First-principles data

* Cu₁₆Cd₈Sn₇ReTe₁₆S₁₆ (space group Fmm2, #42): hybrid DFT (HSE06) calculated band gap 0.53 eV
* CdZn₂Te₃ (space group Cc, #9): HSE06+D3 calculated band gap 2.13 eV
* Ca₁₂RhV₇O₃₂ (space group P1, #1): DFT (r2SCAN) calculated band gap 1.36 eV
* cubic SrSnO3 (space group Pm-3m): hybrid DFT (HSE06) calculated band gap 3.21 eV; vs experiment: SrSnO3 (Pnma): band gap 3.93 eV
* Cs₂PbTe₃ (space group Pnma, #62): hybrid DFT (HSE06) calculated band gap 0.67 eV
* BaMgTe₂O₇ (space group Ama2, #40): hybrid DFT (HSE06) calculated band gap 3.91 eV
* Ca₅Sb₂Te₂ (space group Cmce, #64): r2SCANh calculated band gap 1.53 eV
* CuNb₃O₈ (space group P2₁/c, #14): DFT (r2SCAN) calculated band gap 0.85 eV; vs experiment: band gap 1.27 eV (powder, optical absorption edge)
* TeSe₂O₆ (space group P2₁/c, #14): hybrid DFT (HSE06) calculated band gap 2.75 eV
* HgGa4Sb4Te (space group Pmn21): HSE06+D3 calculated band gap 0.82 eV
* Mo2Te3Se (space group P3m1): HSE06+D3 calculated band gap 0.77 eV
* CaIn₂Se₄ (space group R3̄m, #166): an optimally tuned hybrid with spin-orbit coupling calculated band gap 1.34 eV
* Ca₆SiO₈ (space group Fm3̄m, #225): hybrid DFT (HSE06) calculated band gap 4.35 eV
* ordered Sn₀.₇₅Ge₀.₂₅Te (space group R3m, #160): hybrid DFT (HSE06) calculated band gap 0.33 eV
* LaVO₄ (space group I4₁/a, #88): hybrid DFT (HSE06) calculated band gap 4.68 eV; vs experiment: LaVO4 (monoclinic monazite, P21/c): band gap 3.5 eV (powder)
* Sr3Al2O6 (space group R-3c): hybrid DFT (HSE06) calculated band gap 5.04 eV; vs experiment: Sr3Al2O6 (Pa-3): band gap 6.3 eV
* MgMoB4 (space group P6/mmm): r2SCAN+rVV10 calculated band gap 0.00 eV
* GeSiS4 (space group I-4): evGW0 calculated band gap 4.26 eV
* CuGeAsTe (space group R3m, #160): r2SCANh calculated band gap 0.00 eV
* Zr₉VO₂₀ (space group P1, #1): r2SCAN+U calculated band gap 1.51 eV
* CdAl₄Sb₄S (space group I4̄, #82): hybrid DFT (HSE06) calculated band gap 1.63 eV
* Fe₂MnGe (space group Fm3̄m, #225): DFT (r2SCAN) calculated band gap 0.00 eV
* KPb2(CO3)2F (space group P63/mmc): r2SCAN+rVV10 calculated band gap 3.69 eV; vs experiment: band gap 3.9 eV (UV-vis absorption edge)
* Ag₃CuS₂ (space group I4₁/a, #88): DFT (r2SCAN) calculated band gap 1.36 eV; vs experiment: Ag3CuS2 (jalpaite, I41/amd): band gap 1.05 eV (298 K, direct)